At the PW91 level, YAlN2 [No. 123] shows a bulk modulus B of 176 GPa.
At the DFT (r2SCAN) level, TiNbC2 [No. 123] shows a bulk modulus B of 290 GPa.
According to SevenNet-0 (machine-learned potential), Ga6AsSb5 [No. 156] has a bulk modulus B of 43 GPa.
At the DFT (r2SCAN) level, zinc blende Si0.5Sn0.5 shows a bulk modulus B of 64 GPa.
According to PET-OMAD-S (machine-learned potential), B5AsSb4 [No. 160] has a bulk modulus B of 103 GPa.
According to MACE-MPA-0 (machine-learned potential), Ca2RuH6 [No. 225] has a bulk modulus B of 54 GPa.
According to DFT-LDA, SnCuO2 [No. 99] has a bulk modulus B of 47 GPa.
According to AM05, ZrNi3 [No. 221] has a bulk modulus B of 187 GPa.
According to PET-MAD-S 1.6 (machine-learned potential), ordered Ge0.25Si0.75 [No. 115] has a bulk modulus B of 83 GPa.
According to DFT (PBEsol), ReO3-type ScF3 has a bulk modulus B of 97 GPa. Experimentally, it has a bulk modulus of 60 GPa (powder, high-pressure diffraction in silicone oil).
At the MACE-MPA-0 (machine-learned potential) level, AgAl7 [No. 47] shows a bulk modulus B of 81 GPa.
According to MACE-MPA-0 (machine-learned potential), NaAlH4 [I-4m2] has a bulk modulus B of 27 GPa.
At the MACE-MPA-0 (machine-learned potential) level, V4GaAlB4 [Cmmm] shows a bulk modulus B of 238 GPa.
At the SevenNet-l3i5 (machine-learned potential) level, InLiO [No. 123] shows a bulk modulus B of 85 GPa.
According to PET-OMAD-S (machine-learned potential), TaW2N3 [No. 187] has a bulk modulus B of 347 GPa.
According to PET-MAD-S 1.6 (machine-learned potential), InGaAlP3 [No. 156] (using the InGaAlAs3 cell parameters) has a bulk modulus B of 48 GPa.